DFT results

tetragonal BaTiO3 (P4mm) | r²SCAN (remark: without LO-TO splitting) | highest phonon wavenumber at q = 0 (without LO–TO splitting) 551 cm^-1 [experiment: highest zone-centre phonon = 520 cm⁻¹ (tetragonal perovskite, powder, 300 K, Raman spectroscopy)]
FrK3Br4 (Cmmm) | r²SCAN+SOC | formation energy per atom -2.04 eV atom⁻¹
Ga7P3As4 (#160) | GGA-PBEsol | incompressibility 76 GPa
Ta3In (#223) | PET-OMAD-S (machine-learned potential) | incompressibility 174 GPa
ordered Ga0.5Al0.5N (#12) | GGA-PBEsol | Debye temperature from elastic constants 690.2 K
Cu2CdSiSe4 (#31), shear strain of +2.25% between the [100] and [001] directions | r²SCAN | wavenumber of the lowest-lying optical phonon at the Brillouin zone centre (negative if imaginary) 40.80 cm^-1
CsCl-type PdIn, (111)-plane biaxial strain: +1% | r²SCAN+rVV10 | density of states within about 0.2 eV of the Fermi energy 0.314 states/eV per atom | Fermi velocity averaged over the Fermi surface 11.05 10⁵ m/s | elastic strain energy 1.823 meV/atom | avg. in-plane stress (+ = tension) 1.967 GPa
AgAuCl4 (#15), (001)-plane biaxial strain: -1% | r²SCAN+D3(BJ) | theoretical energy gap 0.74 eV
CaSnTe2 (R-3m), on the lattice of SrSnTe2 | HSE | theoretical smallest valence-to-conduction band gap at the same k-point 1.605 eV
HgP2 (#194), pressure: 8 GPa | LDA (remark: doubtful: it relaxed to a cell whose proportions differ from the given one's by over 8%) | density of states within about 0.2 eV of the Fermi energy 0.232 states/eV per atom
VNi2Si3 (#115) | SevenNet-l3i5 (machine-learned potential) | incompressibility 179 GPa
cubic Laves phase SrPd2 (Fd-3m) | LDA | volume 18.9 A^3/atom [experiment: volume = 19.97 Å³/atom (diffraction)]
rock-salt SrO (#225), shear strain of +1.2% between the [001] and [110] directions | rigid-ion Morse (force field) (remark: without LO-TO splitting) | highest phonon wavenumber at q = 0 (without LO–TO splitting) 299 cm^-1 [experiment: unstrained SrO (Fm-3m): highest zone-centre phonon = 224 cm⁻¹]
MgY2Ag (P4/mmm) | GGA-PBEsol | ρ(300 K) 51.6 μΩ cm
La2AgCu3 (Pmm2) | r²SCAN | ρ(300 K) 25.0 μΩ cm
Y2FeZnC (#123), +1.2% strain applied along the [110] axis | r²SCAN | length of lattice vector a 4.970 Å | unit-cell edge length c 3.633 Å | density 5.756 g/cm3 | average distance from each atom to its closest neighbor 2.336 Å | minimum first-shell distance around Fe 1.816 Å | longest Fe bond length in the first coordination shell 1.816 Å